formula, symmetry, system, theory, remark, result, experiment
monoclinic C2As2F12N2Te4, P2_1/c, at 1 GPa, r2SCAN+D4, doubtful, directionally averaged hole effective mass (harmonic mean) 3.352 m_e, -
rhombohedral NaScAg2Cl6, R3, at 3 GPa, r2SCAN, doubtful: two programs disagree under PBEsol, directionally averaged hole effective mass (harmonic mean) 3.306 m_e, -
PbIn2SnO6, R-3, at 6 GPa, HSE06, doubtful: two programs disagree under PBEsol, directionally averaged hole effective mass (harmonic mean) 1.376 m_e, -
Na2CN2, C2/m, -, MGGAC, -, directionally averaged hole effective mass (harmonic mean) 2.428 m_e, -
AlAu3O6, P-1, -, r2SCAN, -, directionally averaged hole effective mass (harmonic mean) 2.677 m_e; Hill-averaged shear modulus G_H 48.85 GPa; Hill-averaged Young's modulus 131.8 GPa; Poisson's ratio (Voigt–Reuss–Hill average) 0.349; longitudinal sound speed in the polycrystalline material 4.662 km s⁻¹, -
hexagonal cadmium(II) telluride, -, +1.6% biaxial strain in the (10-10) plane, r2SCAN, -, directionally averaged hole effective mass (harmonic mean) 0.243 m_e; strain-induced change in total energy 3.093 meV atom⁻¹; average in-plane stress (σ_xx + σ_yy)/2 (tensile > 0) 0.972 GPa, unstrained CdTe (F-43m): hole mass = 0.72 mₑ (of the heavy hole)
monoclinic C2H8N4O3, P2_1/c, at 1 GPa, r2SCAN+D4, doubtful, directionally averaged hole effective mass (harmonic mean) 3.520 m_e, -
rhombohedral CsInS2, R-3m, -, r2SCAN, -, directionally averaged hole effective mass (harmonic mean) 0.744 m_e, -
rhombohedral Fr3K2AgSbP, R3m, -, r2SCAN, -, directionally averaged hole effective mass (harmonic mean) 1.259 m_e, -
AgBC4P4, P-43m, -, LMBJ, -, directionally averaged hole effective mass (harmonic mean) 2.646 m_e, -
rhombohedral RbBrCl2, R-3m, +2% biaxial strain in the (0001) plane, r2SCAN, doubtful, directionally averaged hole effective mass (harmonic mean) 2.122 m_e, -
BeBr2, Ibam, -, LDA, -, directionally averaged hole effective mass (harmonic mean) 2.593 m_e, -
RbTaF6, Cmme, at 2.5 GPa, rVV10, doubtful, directionally averaged hole effective mass (harmonic mean) 3.364 m_e, -
rhombohedral Zn3InAlSe6, R3, +3% biaxial strain in the (0001) plane, LDA, -, directionally averaged hole effective mass (harmonic mean) 0.394 m_e, -
tetragonal Sr4ZnCdSn4O2S12, P-4, -, r2SCAN+rVV10, doubtful, directionally averaged hole effective mass (harmonic mean) 1.587 m_e, -
Cd3STe2, Imm2, -, WC, -, directionally averaged hole effective mass (harmonic mean) 0.163 m_e, -
Ba2NiPtO6, P3m1, -, r2SCAN, doubtful, directionally averaged hole effective mass (harmonic mean) 2.539 m_e, -
tetragonal Cs2GeCl5Br, I4mm, -, mBEEF, doubtful, directionally averaged hole effective mass (harmonic mean) 1.980 m_e, -
orthorhombic Ca4PbBi2O2, Pmm2, -, PBEsol, doubtful, directionally averaged hole effective mass (harmonic mean) 0.490 m_e, -
Ba2Sr2SiGe, P-4m2, -, AK13, doubtful, directionally averaged hole effective mass (harmonic mean) 0.943 m_e, -
orthorhombic Mg2Pb3S4Se, Imm2, -, PBEsol, -, directionally averaged hole effective mass (harmonic mean) 1.522 m_e, -
monoclinic C4H3P3, Pc, -, r2SCAN+D3(BJ), -, directionally averaged hole effective mass (harmonic mean) 1.956 m_e, -
PbH3BrClF, Pnma, at 1 GPa, rVV10, -, directionally averaged hole effective mass (harmonic mean) 2.476 m_e, -
monoclinic C5H5NO3S, P2_1/c, at 1.5 GPa, r2SCAN+D3(BJ), doubtful, directionally averaged hole effective mass (harmonic mean) 8.476 m_e, -
monoclinic SnSi4O9, C2, at 3 GPa, MGGAC, doubtful, directionally averaged hole effective mass (harmonic mean) 2.472 m_e, -
chalcopyrite copper aluminium ditelluride, -, -0.75% uniaxial strain along [001], GLLB-SC, -, directionally averaged hole effective mass (harmonic mean) 0.336 m_e, -
monoclinic Cd2HgZnS4, Pm, +3% biaxial strain in the (001) plane, GLLB-SC, -, directionally averaged hole effective mass (harmonic mean) 0.413 m_e, -
monoclinic ordered Hf0.25Zr0.75Se3, Cm, -3% uniaxial strain along [010], r2SCAN+D3(BJ), -, directionally averaged hole effective mass (harmonic mean) 0.451 m_e; strain-induced change in total energy 9.126 meV atom⁻¹; stress along the uniaxial loading direction (positive for tension) -4.160 GPa, -
orthorhombic ordered MgS0.25Se0.75, Pmm2, -, HSE06, doubtful, directionally averaged hole effective mass (harmonic mean) 0.869 m_e, -
cubic Pb2TiSnO6, Fm-3m, -, r2SCAN, -, directionally averaged hole effective mass (harmonic mean) 0.570 m_e, -
Mg2Zn5O7, Imm2, Imm2 order with 29% unlike pairs, vdW-DF, -, directionally averaged hole effective mass (harmonic mean) 0.757 m_e, -
triclinic C5H4N2O3Te2, P-1, -, vdW-DF3-opt1, doubtful, directionally averaged hole effective mass (harmonic mean) 1.765 m_e, -